Computed values

Calculations on TiSn2NbTe8 (P3m1) with rVV10 (remark: without LO-TO splitting) yield a highest optical phonon frequency at Γ of 231 cm^-1.

With DFT (PBEsol), we obtain for La2Ag3Al (Fmmm) (remark: without LO-TO splitting) a highest optical phonon frequency at Γ of 264 cm^-1.

With DFT (r2SCAN), we obtain for CoPd3Ni4 (I4/mmm) (remark: without LO-TO splitting) a highest optical phonon frequency at Γ of 265 cm^-1.

With MACE-MPA-0 (machine-learned potential), we obtain for Pt3Ni4Ge4 (P3m1) (remark: without LO-TO splitting) a highest optical phonon frequency at Γ of 270 cm^-1.

Calculations on CrRu5 (Cmmm) with MACE-MPA-0 (machine-learned potential) (remark: without LO-TO splitting) yield a highest optical phonon frequency at Γ of 207 cm^-1.

Calculations on Lu2S2Te (Immm) with PET-OMat-S (machine-learned potential) (remark: without LO-TO splitting) yield a highest optical phonon frequency at Γ of 308 cm^-1.

With EAM (force field), we obtain for CuW8 (I4/mmm) (remark: without LO-TO splitting) a highest optical phonon frequency at Γ of 213 cm^-1.

With PET-OMat-S (machine-learned potential), we obtain for MnAu5 (Cmmm) (remark: without LO-TO splitting) a highest optical phonon frequency at Γ of 158 cm^-1.

With MACE-MPA-0 (machine-learned potential), we obtain for RhCu (I41/amd) (remark: without LO-TO splitting) a highest optical phonon frequency at Γ of 216 cm^-1.

Calculations on Ni3Co2 (C2/c) with MACE-MPA-0 (machine-learned potential) (remark: without LO-TO splitting) yield a highest optical phonon frequency at Γ of 281 cm^-1.

With DFT (PBEsol), we obtain for Nb7Mo (P4/mmm) (remark: without LO-TO splitting) a highest optical phonon frequency at Γ of 231 cm^-1.

Calculations on BaSrAl4Se4Te4 (C222) with PET-MAD-S 1.6 (machine-learned potential) (remark: without LO-TO splitting) yield a highest optical phonon frequency at Γ of 407 cm^-1.

Calculations on NbLi7 (Fm-3m) with DFT (PBEsol) (remark: without LO-TO splitting) yield a highest optical phonon frequency at Γ of 375 cm^-1.

Calculations on Lu6ZnIn2 (P-62m) with PET-OMat-S (machine-learned potential) (remark: without LO-TO splitting) yield a highest optical phonon frequency at Γ of 141 cm^-1.

With PET-OMat-S (machine-learned potential), we obtain for La2LiAuIn4 (Amm2) (remark: without LO-TO splitting) a highest optical phonon frequency at Γ of 344 cm^-1.

Calculations on Li2SnS2Se (Cmc21) with DFT (PBEsol) (remark: without LO-TO splitting) yield a highest optical phonon frequency at Γ of 388 cm^-1.

Calculations on ScCu (Pm-3m) (same cell size and shape as ScAg) with DFT (r2SCAN) (remark: without LO-TO splitting) yield a highest optical phonon frequency at Γ of 138 cm^-1.

Calculations on Ag2MnF6 (C2/m) with PET-OMat-S (machine-learned potential) (remark: without LO-TO splitting) yield a highest optical phonon frequency at Γ of 516 cm^-1.

With PET-OMat-S (machine-learned potential), we obtain for Nb7Co (Im-3m) (remark: without LO-TO splitting) a highest optical phonon frequency at Γ of 237 cm^-1.

Calculations on RhPt5 (Cmmm) with HSEsol (remark: without LO-TO splitting) yield a highest optical phonon frequency at Γ of 211 cm^-1.

Calculations on Cu9In2Ge (P4/mmm) with DFT (PBEsol) (remark: without LO-TO splitting) yield a highest optical phonon frequency at Γ of 220 cm^-1.

With DFT (r2SCAN), we obtain for SrTiH4 (R-3m) (P = 6 GPa) (remark: without LO-TO splitting) a highest optical phonon frequency at Γ of 1620 cm^-1.

Calculations on YCuGa (C2/m) with DFT (PBEsol) (remark: without LO-TO splitting) yield a highest optical phonon frequency at Γ of 221 cm^-1.

With HSE06+D3(BJ), we obtain for C17H13F3O5S (P-1) (P = 2 GPa) (remark: doubtful: the cell isn't fully relaxed; without LO-TO splitting) a highest optical phonon frequency at Γ of 3295 cm^-1.

With DFT (PBEsol), we obtain for TaNi4 (R-3m) (remark: without LO-TO splitting) a highest optical phonon frequency at Γ of 282 cm^-1.

With DFT (PBEsol), we obtain for ScInTe2 (R-3m) (remark: without LO-TO splitting) a highest optical phonon frequency at Γ of 242 cm^-1.

Calculations on Ti6RhCu (I4/mmm) with PET-MAD-S 1.6 (machine-learned potential) (remark: without LO-TO splitting) yield a highest optical phonon frequency at Γ of 268 cm^-1.

With MACE-MPA-0 (machine-learned potential), we obtain for ZrNbGe (P4/nmm) (remark: without LO-TO splitting) a highest optical phonon frequency at Γ of 263 cm^-1.

As measured, COS (R3m) has a highest zone-centre phonon of 2004 cm⁻¹ (film, 65 K, infrared transmission at normal incidence). With rVV10, we obtain for COS (R3m) (P = 4.5 GPa) (remark: without LO-TO splitting) a highest optical phonon frequency at Γ of 1958 cm^-1.

With rVV10, we obtain for C8H10N2Se6 (P1) (remark: without LO-TO splitting) a highest optical phonon frequency at Γ of 3124 cm^-1.

With PET-OMAD-S (machine-learned potential), we obtain for CdPbSSe (R3m) (remark: without LO-TO splitting) a highest optical phonon frequency at Γ of 207 cm^-1.

Calculations on C2H4N4 (P2_1/c) (P = 1 GPa) with r²SCAN+D3(BJ) (remark: without LO-TO splitting) yield a highest optical phonon frequency at Γ of 3345 cm^-1.